First-principles data

Ge2SSe in P21/m, sheet, 1 layer by HSE06@PBE → ionization potential (IP) 4.99 eV; vs expt.: Ge2SSe (alloy, Pnma): ionisation energy = 5.6 eV (XPS)
Sn2S3Se in Ima2, Bi substituting for Sn (next to 4 S and 2 Se), 1 in 8 by PET-OMat-S (machine-learned potential) → ΔE_sub 0.84 eV
Cu in Fm-3m, neutral Cu vacancy, 27-atom cell by DFT (PBEsol) → electronic DOS in a window of about ±0.4 eV centered on the Fermi energy 0.306 states/eV per atom
Fe₃Al₂Si₃ (0 1 0) surface in P1̄, #2, film thickness 11.8 Å by CHGNet 0.3.0 (machine-learned potential) → surface energy γ 0.99 J/m²
Cu₃MgCd₂P₄ in P4̄2m, #111 by SevenNet-0 (machine-learned potential) (remark: doubtful: the cell and its end members may not have kept one structure) → E_mix (ref. Cu₃Cd₃P₄ and Cu₃Mg₃P₄, both P4̄3m) 3.082 meV per atom
Ta2Ga3 in P4/m, (100) surface, 22.1 Å film by r2SCAN meta-GGA → work function 3.97 eV
HfTiV₂O₈ in C222, #21 by rSCAN (remark: doubtful: it includes the strain energy of another functional's geometry) → E_mix (ref. TiVO₄ and HfVO₄, both I4̄m2) 0.466 meV per atom
CuPt-ordered GaAlAs2 in R3m, (11-20) surface, 4.0 Å film by GLLB-SC → calculated energy band gap 2.96 eV
B₂O₃ in R3̄c, #167, 2D slab, 2-layer stack by rev-vdW-DF2 → calculated energy band gap 4.94 eV; vs expt.: bulk B2O3 (amorphous): optical gap = 7.2 eV (UV absorption edge)
RuCuAl₄ in I422, #97 by PET-MAD-S 1.6 (machine-learned potential) → volume per atom 16.2 Å3/atom
SnPbZrTiO₆ in R3m, #160 by revPBE+U → bulk modulus K 99 GPa
GeSi2N4 in P21/m by DFT-LDA → volume per atom 11.0 Å3/atom
FeNiSi in Cmcm, #63 by DFT (PBEsol) (remark: not the ground state) → calculated energy band gap 0.00 eV
SrRuO₃ in Imma, #74 by HSE06 hybrid DFT → largest on-site spin moment 1.144 μB; vs expt.: SrRuO3 (perovskite, Pnma): ordered moment = 1.4 μB (for Ru, neutron diffraction)
Tl₂ZnI₃Cl in P2₁, #4 by AM05 → bulk modulus K 12 GPa
LuSi₂NbO₈ in I4̄m2, #119, B at the Si position (site 2 of 2), site fraction 1/6 by DFT (PBE) (remark: doubtful) → total magnetic moment per cell 0.000 μB, largest on-site spin moment 0.000 μB
Zn2PBr in P3m1, sheet, 1 layer by PBE+D3(BJ) (remark: doubtful) → electron affinity χ 3.87 eV
matlockite-type BiOI, Cd at the Bi position, site fraction 1/8 by DFT-LDA → ΔE_sub 1.21 eV
brucite MgH₂O₂ in P3̄m1, #164, 2D slab, 2-layer stack by rev-vdW-DF2 → calculated direct band gap 3.079 eV
ordered Mg₀.₆Zn₀.₄O in Immm, #71 by r2SCAN meta-GGA → calculated largest gap near EF 3.414 eV, calculated ε(lowest unoccupied) − ε(highest occupied) 3.414 eV
GaAl₅Sb₄As₂ in Pm, #6 by LAK (remark: doubtful: it includes the strain energy of another functional's geometry) → E_mix (ref. GaAl₅As₆ and GaAl₅Sb₆, both Pmm2) 23.88 meV per atom
HfZr₂N₄ in Imma, #74 by PET-MAD-S 1.6 (machine-learned potential) → volume per atom 13.4 Å3/atom
Mg2GaAl3O8 in Cm, neutral O vacancy (site 2 of 8), 28-atom cell, from the pure elements by DFT (PBEsol) → ΔEf 6.85 eV
Cd₂In₂AlGaO₈ in R3m, #160 by MACE-MPA-0 (machine-learned potential) → volume per atom 13.0 Å3/atom
RuIr (112̄0) surface in P6̄m2, #187, film thickness 6.8 Å by DFT (PBEsol) → work function 4.71 eV
hexagonal ZnSe by DFT (PBEsol) → lattice parameter a 3.979 Å, lattice constant c 6.540 Å, mass per unit volume 5.345 g/cm3, mean NN distance 2.441 Å, shortest nearest-neighbor distance 2.441 Å; vs expt.: a = 4, c = 6.54 Å (wurtzite, 300 K), density = 5.26 g/cm³ (wurtzite, 300 K)
AuInGa in F4̄3m, #216, neutral In vacancy, cell size N_atoms = 24 by DFT (PBEsol) (remark: doubtful) → electronic DOS in a window of about ±0.4 eV centered on the Fermi energy 0.369 states/eV per atom
PdSi in Pmmn, #59 by r2SCAN+rVV10 → calculated energy band gap 0.00 eV; vs expt.: PdSi (B31, Pnma): band gap = 0 eV (a metal, no gap)
3R-MoS₂ in R3m, #160, 2D slab, 4-layer stack by r2SCAN+D3(BJ)-ATM → calculated direct band gap 1.639 eV
beta-FeB (0 0 1) surface, film thickness 5.9 Å by DFT (PBEsol) → work function 4.81 eV; vs expt.: FeB (Pnma): work function = 3.6 eV
B3 AlP (1 1 0) surface, film thickness 9.7 Å by DFT (PBEsol) → electron affinity χ 4.82 eV
Si₆CGe₅ in P3m1, #156, neutral Ge vacancy (site 1 of 5), cell size N_atoms = 36 by GFN1-xTB (tight binding) → electronic DOS in a window of about ±0.4 eV centered on the Fermi energy 0.264 states/eV per atom